Simulation summary

Compound & Symmetry & Case & Functional & Theoretical direct band gap [eV] & expt. \\
\hline
Sc2AlN3 & #164 & - & PBEsol & 1.110 & - \\
CsSnClI2 & #47 & ε_[010] = -0.5%, uniaxial & HSE06 & 2.448 & - \\
CdI2-type tin diselenide & - & ε_[1-100] = -2%, uniaxial & HSE06@PBE & 1.665 & unstrained SnSe2 (CdI2 type, P-3m1): smallest direct gap = 1.97 eV (single crystal, 77 K, allowed direct transitions, optical absorption edge) \\
Sn2SSe3 & P-3m1 & +1% biaxial strain in the (0001) plane, other dimensions held & LDA (VWN) & 0.864 & - \\
BiSbS3 & #160 & - & r²SCAN0 & 1.544 & - \\
In2ScAlN4 & #8 & - & GW (G0W0@PBEsol) & 2.231 & - \\
rocksalt calcium sulfide & #225 & - & PBE0 & 5.063 & smallest direct gap = 5.3 eV \\
LiY3S3TeSe & P-6 & - & HSE06@PBE & 2.436 & - \\
LaCuNCl & #160 & at 6 GPa & HSEsol & 3.383 & - \\
Ga2AlN3 & P3m1 & +3% uniaxial strain along [11-20] & GW (G0W0@PBEsol) & 3.602 & Ga2AlN3 (alloy, P63mc): band gap = 4.09 eV (film, photoluminescence peak) \\
Si3CO8 & #5 & - & HSE03 & 7.578 & - \\
GaAl2P3 & #156 & - & GW (G0W0@PBE) & 2.895 & - \\